1. recoiling aluminum atom in +0.3%-strained GaAs: PBEsol Born-Oppenheimer dynamics atomic displacement threshold energy (E$_{d}$) 7.67 eV
2. PbPtO2 (Imma): r²SCAN+rVV10 formation enthalpy -0.94 eV atom⁻¹
3. YNb6Sn6 (P6/mmm): DFT-r2SCAN atomic volume 21.4 A^3/atom [experiment: volume 20.92 Å³/atom (293 K, diffraction)]
4. NV⁻ center in 3C-SiC with Sn at a back site under (+2, −1, −2)% strain: our DFT code (PBE, 216 sites) zero-field splitting parameter D 902.1 MHz, isotropic part of the ¹³C hyperfine tensor at C1 71.6 MHz, ¹³C dipolar hyperfine coupling b at C1 22.5 MHz
5. tetragonal Mo$_{2}$B (1 1 2): r²SCAN+rVV10 γ$_{surf}$ 3.61 J m-2
6. Zr$_{2}$Al$_{4}$C$_{5}$ (R$\bar{3}$m): DFT-r2SCAN net magnetization 0.00 μB per atom
7. CaZn2As2 (P-3m1): DFT-r2SCAN atomic volume 20.8 A^3/atom [experiment: volume 21.03 Å³/atom (diffraction)]
8. Er$_{3}$Pt$_{4}$ (4$\bar{3}$$\bar{1}$1) (R$\bar{3}$): DFT-r2SCAN γ$_{surf}$ 1.37 J m-2
9. UAl$_{3}$Si (Cmmm): DFT-r2SCAN atomic volume 18.0 A^3/atom
10. LuNiSi$_{3}$ (I4mm): DFT-r2SCAN atomic volume 15.2 A^3/atom
11. ZnSn(BO3)2 (R-3), neutral O vacancy: DFT-r2SCAN M$_{tot}$(with vacancy) − M$_{tot}$(pristine) 0.00 Bohr magnetons
12. MgGa$_{2}$GeO$_{6}$ (R3): r²SCAN+rVV10 electron effective mass 0.31 m_e
13. Si, doped with 10^19.8 cm⁻³ Ga, grown at 650 °C: VASP (PBEsol with hybrid band edges) log₁₀(p/cm⁻³) 19.80, dopant supersaturation 0.403 eV
14. La$_{3}$CuAl$_{5}$ (P$\bar{6}$2m): DFT-r2SCAN D$_{calc}$ 4.71 g/cm³, decomposition energy ΔE$_{d}$ (compound minus competing phases) 55 meV per atom, crystal binding energy relative to isolated atoms 4.18 eV atom⁻¹, DOS at the Fermi level 0.59 per eV per atom
15. Cu/Cu(100) (T = 300 K, F = 0.02 ML/s): DFT-PBE terrace diffusion barrier 0.553 eV
16. CdAl$_{2}$PoTe$_{3}$ (Cm): r²SCAN with spin-orbit coupling Rashba coupling strength α$_{R}$ at the bottom of the conduction band in r2SCAN 0.98 eV Å, uniaxial spin fraction at the CB edge (r2SCAN) 90 %, overall proportion of CBM spin polarization along one axis from r2SCAN 90 %, valley splitting energy at the top of the valence band with the r2SCAN meta-GGA 0.000 meV